Calculated properties

F1 Fe2 O4 V1 (I4$_{1}$/amd); r2SCAN+U; largest atomic magnetic moment: 3.45 μB; μ$_{0M}$: 0.00 T; energy of the lowest non-ferromagnetic order relative to the ferromagnetic state: -17 meV per magnetic atom
Au1 Mn2 Ni1 (I4/mmm); DFT (r2SCAN); atomic volume: 14 Å^3/atom
ZnNiFeInO5 (P3m1); r2SCAN+U; magnetic moment per atom: 0.0 μB per atom
Ag3 O4 Pd1 Y1 (Pnma); DFT (r2SCAN); formation energy from the elements: -1.3 eV per atom
Mg1 Se3 Zr1 (Fddd); r2SCAN+rVV10; atomic volume: 24 Å^3/atom
Ni2Rh2O5 (P1); r2SCAN+U; ρ$_{calc}$: 7.42 g/cc; energy relative to competing phases: 41 meV per atom
B2 Ga3 Nb1 (Pmm2); DFT (r2SCAN); atomic volume: 15 Å^3/atom
BaHgSnTe4 (Ama2), no spin; r2SCAN+rVV10; ρ$_{calc}$: 6.10 g/cc; cohesive energy: 3.07 eV per atom
Se5 W1 (R3m); r2SCAN+rVV10; magnetic moment per atom: 0.0 μB per atom
Al1 Na1 Te2 (Pmc2$_{1}$); DFT (r2SCAN); formation energy from the elements: -0.8 eV per atom
WB2 (R-3m); DFT (r2SCAN); K$_{0}$: 322 GPa; vs experimental value: WB2 (P63/mmc): bulk modulus = 349 GPa (powder, ultrasonic)
HfTa3Mn3Fe4Zn (P3m1), pair: Fe Mn; a learned potential; ML-potential energy change for the most favourable interchange of two atoms (ML-relaxed cells, not DFT-relaxed): 0.02 eV; E(lowest other ordering) − E(crystal) from an ML potential (ML-relaxed cells without DFT relaxation, smallest cells only unless clearly negative in another): 1 meV per atom